Simulation summary

[DFT (PBEsol)] C54 TiSi2 (space group Fddd), -2.4% biaxial strain in the (001) plane: volume per atom = 13.2 Å³ per atom; vs lab value: unstrained TiSi2 (Fddd): volume = 14.14 Å³/atom (diffraction)
[r2SCAN meta-GGA] Rb2NaAgTiSe4 (space group C222): volume per atom = 31.6 Å³ per atom
[r2SCAN meta-GGA] KMgCuS2 (space group P2/c), P = 4.5 GPa: volume per atom = 20.4 Å³ per atom
[AM05] ordered Mg0.75Cd0.25O (space group P-6m2): volume per atom = 12.6 Å³ per atom
[HSE03] BaCa2Y (space group P4/mmm): volume per atom = 44.9 Å³ per atom
[PET-OMAD-S (machine-learned potential)] SrCuSeF (space group P4/nmm), +1% uniaxial strain along [110]: volume per atom = 17.6 Å³ per atom; vs lab value: unstrained SrCuSeF (P4/nmm): volume = 18.25 Å³/atom (diffraction)
[DFT-LDA] Ca2ZnTe3 (space group P-3m1): volume per atom = 27.3 Å³ per atom
[GFN1-xTB (tight binding)] B5N3PAs (space group Imm2): volume per atom = 8.4 Å³ per atom
[DFT-LDA] Ru (space group Fmm2): volume per atom = 13.3 Å³ per atom; vs lab value: Ru (P63/mmc): volume = 13.55 Å³/atom (diffraction)
[PET-OMAD-S (machine-learned potential)] MgCrO4 (space group Cmcm): volume per atom = 12.1 Å³ per atom; vs lab value: volume = 11.78 Å³/atom (diffraction)
[r2SCAN meta-GGA] Zr3Au6Fe2Co (space group C2/m): volume per atom = 16.4 Å³ per atom
[DFT (PBEsol)] Zr3Zn (space group Pm-3n): volume per atom = 19.9 Å³ per atom
[DFT (PBEsol)] SnGeC2 (space group Cmmm): volume per atom = 14.5 Å³ per atom
[r2SCAN meta-GGA] LiCd2AlO4 (space group I-42m): volume per atom = 13.1 Å³ per atom
[MACE-MPA-0 (machine-learned potential)] NaSrInF6 (space group P312), P = 2.5 GPa: volume per atom = 16.0 Å³ per atom
[DFT-LDA] NaTaOCl4 (space group C2): volume per atom = 20.6 Å³ per atom